Computed values

With PET-MAD-S 1.6 (machine-learned potential), we obtain for TiTaAl6 in P4/mmm (+1% biaxial strain in the (001) plane) a cell volume per atom of 15.9 Å³/atom.

With PBEsol, we obtain for ordered CdS0.8Se0.2 in No. 44 a longest Se–neighbour distance in the first coordination sphere of 2.627 Å.

Calculations on HfSi2O6 in No. 21 (+3.6% shear strain between [100] and [010]) with HSE06@PBE yield a computed lowest direct band-gap energy E_dir of 7.001 eV.

Calculations on SnSiC2 in P63mc (-2.4% biaxial strain in the (0001) plane, other dimensions held) with PET-OMAD-S+D3(BJ) (machine-learned potential) yield a frequency of the lowest Γ-point optical mode (negative values denote imaginary frequencies) of 80.91 cm-1.

With MACE-MPA-0 (machine-learned potential), we obtain for Cs2ZnSeSO6 in R-3m (+0.5% biaxial strain in the (0001) plane) a cell volume per atom of 18.4 Å³/atom.

Calculations on ordered Hf0.5Zr0.5O2 in No. 115 (at 3 GPa) with r2SCAN (remark: doubtful) yield a hole effective mass (harmonic mean over directions) of 1.635 m_e.

Calculations on SnHfSe4 in No. 123 (at 1 GPa) with PBE yield a lattice parameter a of 4.619 Å, a unit cell dimension c of 6.980 Å, a calculated density of 6.837 g/cm3 and an average nearest-neighbor distance of 2.832 Å.

With rigid-ion Morse (force field), we obtain for tetragonal gamma-AlLiO2 (-0.8% biaxial strain in the (001) plane) a strain energy of 0.417 meV per atom and an average of the two in-plane principal stresses (tension taken as positive) of -0.814 GPa.

Calculations on ordered Cd0.5Hg0.25Zn0.25S in No. 156 (P3m1 order with 10% unlike pairs) with PBEsol yield an E_rel (reference: P3m1 ordering, 20% unlike pairs) of 0.135 meV per atom.

With PW91, we obtain for cubic ZrO2 in No. 225 (remark: doubtful: it includes the strain energy of another functional's geometry) a heat of formation of -3.49 eV per atom. When ZrO2 (P21/c) is measured, the formation enthalpy is -1101 kJ/mol (at 298.15 K).

Calculations on SrMnO3 in C2221 with PBE (remark: not the ground state) yield a net magnetic moment μ of 0.60 μ_B/atom.

With PBE, we obtain for CuAl in No. 12 a near-Fermi-level density of states (DOS, window half-width ≈ 0.2 eV) of 0.306 states/eV per atom and an average band velocity magnitude at EF of 9.651 10⁵ m/s.